Calculations on HoFeO3 (space group Pnma) with revPBE yield a formation energy of -2.29 eV per atom. When HoFeO3 (Pnma) is measured, the formation enthalpy is -1364 kJ/mol, or -2.828 eV/atom (298.15 K, solid-state electrochemical cells and DSC).